Benchmark for LuOH (F-43m)

Lattice constant a. Calculations give 5.126 Å with DFT (PBEsol). Experiment gives 5.172 Å (X-ray powder diffraction).